double perovskite Ca2AlNbO6 was studied in LDA, where its volume equals 10.7 Å³/atom.

D024 TiPd3 was studied in revPBE, where its volume equals 15.4 Å³/atom. When TiPd3 (Pm-3m) is measured, the volume is 13.94 Å³/atom (diffraction).

Within r2SCAN+U+rVV10, Rb2CuCl4 in Cmce, orthorhombic is found to have a volume of 27.7 Å³/atom. In the lab, it shows a volume of 28.70 Å³/atom (diffraction).

Within LDA, Heusler Pd2MnSn is found to have a volume of 15.3 Å³/atom. In experiments on it, the volume is 16.25 Å³/atom (diffraction).

Tl2Hg3Te4 in C2/c, monoclinic was studied in vdW-DF3-opt2, where its volume equals 32.3 Å³/atom. When Tl2Hg3Te4 (C2/c) is measured, the volume is 31.42 Å³/atom (293 K, diffraction).

H3PO4 in P2_1/c, monoclinic was studied in B3LYP, where its volume equals 11.6 Å³/atom. In experiments on H3PO4 (P21/c), the volume is 10.06 Å³/atom (295 K, diffraction).

rhombohedral BiFeO3 in R3c, rhombohedral was studied in BEEF-vdW, where its volume equals 13.0 Å³/atom. When it is measured, the volume is 12.40 Å³/atom (10 K, diffraction).

orthorhombic SiP in Cmc2_1, orthorhombic was studied in r2SCAN-L, where its volume equals 21.6 Å³/atom. When it is measured, the volume is 20.64 Å³/atom (293 K, diffraction).

MnP-type PtGe in Pnma was studied in BEEF-vdW, where its volume equals 17.2 Å³/atom. In experiments on it, the volume is 16.08 Å³/atom (diffraction).

eta-Ti4Ni2O was studied in RPBE, where its volume equals 13.3 Å³/atom. In the lab, it shows a volume of 12.98 Å³/atom (diffraction).

orthorhombic CaBr2 was studied in OFR2, where its volume equals 31.5 Å³/atom. Experimentally, it has a volume of 32.74 Å³/atom (diffraction).

rutile MnF2 was studied in BLYP, where its volume equals 13.8 Å³/atom. In the lab, it shows a volume of 13.10 Å³/atom (diffraction).